How well do first-principles methods describe Fe2(C2O4)(HPO4)2·4H2O (P21/c)?

Volume: calculated: r2SCAN+U+rVV10 9.35 Å³/atom; r2SCAN+U 9.7 Å³/atom | experiment: 9.59 Å³/atom (120 K, diffraction)